| Crystal | Space group | System | Functional | Remark | Result | observed |
|---|---|---|---|---|---|---|
| Cu2Sb | P4/nmm, tetragonal | Fe_Cu defect (12-fold site), sublattice concentration 1/16 | DFT-PBEsol | - | lattice constant a 3.957 Å; lattice constant c 6.037 Å; mean distance from the doped site to its 12 nearest neighbours 2.664 Å; change in volume per atom -0.396 % | - |
| Hf6Al2CN | C2/m, monoclinic | - | PET-OMAD-S (machine-learned potential) | - | volume 16.7 Å³/atom | - |
| Ag | Cmcm, orthorhombic | - | DFT-PBE | - | volume 17.9 Å³/atom | Ag (Fm-3m): volume = 17.05 Å³/atom (293 K, diffraction) |
| WMoAl10 | P312 | neutral Al vacancy (site 3 of 5), 48-atom cell, from the pure elements | SevenNet-0 (machine-learned potential) | - | defect formation energy 0.88 eV | - |
| PbC2O4 | P-1 | - | rev-vdW-DF2 | - | lattice constant a 5.536 Å; lattice constant b 5.669 Å; lattice constant c 6.841 Å; density 5.319 g/cm³; mean distance to the nearest neighbour 1.440 Å; mean spacing of the layers 4.174 Å | - |
| PtPd5Si3 | Amm2, orthorhombic | - | DFT (r2SCAN) | - | lattice constant a 3.559 Å; lattice constant b 11.09 Å; lattice constant c 6.487 Å; density 10.53 g/cm³; mean distance to the nearest neighbour 2.450 Å; shortest distance between two atoms 2.384 Å | - |
| PbFCl-type ZrOS | - | (100) slab, t_film = 7.2 Å | DFT (r2SCAN) | - | calculated band gap 2.20 eV | - |
| LuThAl6 | P-6m2, hexagonal | neutral V_Al defect (12-fold site), 24 atoms per supercell, pure elements as reference | DFT (LDA) | doubtful: it includes the strain energy of another functional's geometry | defect formation energy 1.82 eV | - |
| In12P6BiSb4As | Cm, monoclinic | - | DFT-PBEsol | - | mean distance from As to its 4 nearest neighbours 2.623 Å; mean distance from Bi to its 4 nearest neighbours 2.826 Å | - |
| Hg3SeTe2 | I-4m2, tetragonal | (100) slab, t_film = 9.0 Å | DFT (r2SCAN) | - | electron affinity 4.42 eV | - |
| TiSn2SiO8 | P3m1, trigonal | - | DFT-PBE | doubtful: it includes the strain energy of another functional's geometry | energy of mixing from TiSi3O8 and TiSn3O8 in the P3m1 structure 10.45 meV/atom | - |
| Ti4O5 | I4/m, tetragonal | F_O defect (5-fold site), sublattice concentration 1/20 | DFT (r2SCAN) | - | density of states within about 0.4 eV of the Fermi level 0.393 states/eV per atom | - |